DFT results

Calculations on SnGeSi4P8 (#6) (keeping the SnGeSi4As8 lattice) with DFT-PBE yield an average nearest-neighbour interatomic distance of 2.355 Å and a mean distance between the P site and its first-shell neighbors of 2.429 Å.
Experimentally, unstrained TiO2 (rutile, P42/mnm) has a highest zone-centre phonon of 826 cm⁻¹ (single crystal, B2g mode). With DFT-PBEsol, we obtain for titanium(IV) oxide (TiO2) (#60) (keeping the SnO2 lattice) (remark: without LO-TO splitting) a highest-frequency Γ mode without LO–TO splitting of 700 1/cm.
With WC, we obtain for anti-NiAs-type niobium(III) nitride a mean density of states in a window of roughly ±0.2 eV centred on E_F of 0.319 states/eV per atom and an average v_F of 4.097 10⁵ m/s.
Calculations on BeGeCTe (#160) (keeping the BeSnCTe lattice) with rev-vdW-DF2 yield an average nearest-neighbour interatomic distance of 2.050 Å and a mean distance between the Ge site and its first-shell neighbors of 1.900 Å.
With DFT (r2SCAN), we obtain for BaSrHf2O6 (#123) an effective mass of electrons of 0.47 m_e.
Calculations on Ba3Zr2TiO9 (P4/mmm) (+1% uniaxial strain along [110], other dimensions held) with hybrid DFT (HSE06) yield a theoretical E_g^dir of 3.406 eV.
With GFN1-xTB (tight binding), we obtain for AgCu5Cl6 (#156) (+0.75% axial strain in the [11-20] direction) a theoretical E_g^dir of 1.446 eV.
With revTPSS, we obtain for TiTaWMo (#35) ((010) plane strained biaxially by +1.6%) a mean density of states in a window of roughly ±0.2 eV centred on E_F of 1.054 states/eV per atom.
With DFT (r2SCAN), we obtain for InGaAl2P4 (P3m1) (+3% biaxial strain in the (0001) plane) an atomic volume of 22.7 Å^3/atom.
With DFT-PBEsol, we obtain for Ba2PCl (#166) (-1.6% axial strain in the [11-20] direction) (remark: doubtful) a static ε_r of 16.9.
With DFT-PBEsol, we obtain for TiSe2O6 (#14) ((001) plane strained biaxially by -0.8%) a longest O–neighbour distance in the first coordination sphere of 1.919 Å.
Experimentally, Tl3AsS3 (R3m) at ambient pressure has a melting point of 598 K (DTA and sealed-tube runs). Calculations on ellisite (Tl3AsS3) (R3m) (at 4 GPa) with DFT (r2SCAN) yield a melting temperature T_m of 906.5 K.
Calculations on antiperovskite Co3SnC (Pm-3m) (+2.4% biaxial strain in the (001) plane) with DFT-PBE yield a net magnetization of 0.39 μ_B/atom.
Experimentally, unstrained SiO2 (phase not stated) has a band gap of 9.0 eV (300 K). With PBE0@PBE, we obtain for silicon(IV) oxide (SiO2) (#1) ((001) plane strained biaxially by -1.2%) a theoretical band gap of 8.34 eV.
Calculations on CsBa2Br5 (#140) with PET-OMAD-S (machine-learned potential) yield a formation energy of -2.24 eV atom⁻¹.
Calculations on Ba2SrSi6N2O12 (P3) (at 3 GPa) with DFT-PBE yield a hole eff. mass (directional harmonic avg.) of 1.980 m_e.
With DFT (LDA), we obtain for magnesium germanium nitride (MgGeN2) (#156) a formation energy of -0.66 eV atom⁻¹.
In the lab, MgGeO3 (Pbca) shows an optical gap of 5.68 eV (polycrystal, 295 K, diffuse reflectance). Calculations on clinopyroxene magnesium metagermanate with revPBE yield a theoretical band gap of 2.56 eV.
Calculations on β-InGaO3 (uniaxially strained by -1.5% along [010], zero transverse strain) with DFT-PBEsol yield an average nearest-neighbour interatomic distance of 1.896 Å, a minimum first-shell coordination distance d_min of Ga of 1.825 Å and a longest Ga–neighbour distance in the first coordination sphere of 1.867 Å.
With DFT-PBE, we obtain for InAlPSb (Pmm2) a theoretical E_g^dir of 0.318 eV.
Calculations on Ti2P3I3 (Pm) (on the lattice of Hf2P3I3) with r²SCAN+D3(BJ) (remark: doubtful) yield a mean density of states in a window of roughly ±0.2 eV centred on E_F of 0.294 states/eV per atom.
With PET-OMat-S (machine-learned potential), we obtain for ZnCo3C (#221) an atomic volume of 10.4 Å^3/atom.
With SevenNet-0+D3(BJ) (machine-learned potential), we obtain for Cu2InAlO4 (P2/m) (+1.5% uniaxial strain along [010]) an atomic volume of 12.0 Å^3/atom.
Calculations on BiSbTe3 (#166) (-1.5% axial strain in the [1-100] direction) with PBE+D3(BJ) (remark: doubtful: the gap is so narrow that the bands may be crossed or inverted) yield a theoretical band gap of 0.08 eV.